Computed values

Crystal, Symmetry, Case, observed, Theory, Remark, Highest zone-center phonon frequency [cm-1]
Cd2Sn2As2BiSb, "C2, no. 5", +2.4% axial strain in the [100] direction, -, r2SCAN meta-GGA, without LO-TO splitting, 199
α-SnS, -, -1% isotropic strain within the (100) plane, -, r2SCAN meta-GGA, without LO-TO splitting, 293
Br3F, "Cmc2_1, no. 36", pressurized to 4 GPa, -, rVV10, without LO-TO splitting, 316
MoTa2W3, Amm2, -, -, EAM (force field), without LO-TO splitting, 227
NbTiCN, "P4/mmm, no. 123", keeping the ZrNbCN lattice, -, DFT-LDA, without LO-TO splitting, 515
AuAgCl6, P312, -, -, SevenNet-0 (machine-learned potential), without LO-TO splitting, 233
Zn2BeMgTe4, "R3m, no. 160", "(10-10) plane strained biaxially by -2.4%, remaining dimensions unchanged", -, MACE-MPA-0 (machine-learned potential), without LO-TO splitting, 496
Zn4CdSe4Te, "R3m, no. 160", -1.6% isotropic strain within the (11-20) plane, -, DFT (PBEsol), without LO-TO splitting, 235
ZnCa2O3, "C2/m, no. 12", -, -, MACE-MPA-0 (machine-learned potential), without LO-TO splitting, 477
Zn2Cd3S4Se, "R3m, no. 160", -, -, Stillinger-Weber (force field), without LO-TO splitting, 444
ZrHf5O6, "P-6, no. 174", -, -, SevenNet-0 (machine-learned potential), without LO-TO splitting, 598
ZrGe2O6, P-31m, +6.75% shear strain between [11-20] and [0001], -, r2SCAN meta-GGA, without LO-TO splitting, 803
MgRuGa, Pmmm, +2.4% biaxial strain in the (100) plane, -, HISS, without LO-TO splitting, 287
SnV2, "I4/mmm, no. 139", -1% isotropic strain within the (100) plane, -, GAM, without LO-TO splitting, 303
FeMn3Lu2, "R-3m, no. 166", -, -, SevenNet-0 (machine-learned potential), without LO-TO splitting, 229
HfS2, Pca21, -, "HfS2 (1T, P-3m1): highest zone-centre phonon 340.2 cm⁻¹ (300 K, Raman scattering)", MACE-MPA-0 (machine-learned potential), without LO-TO splitting, 331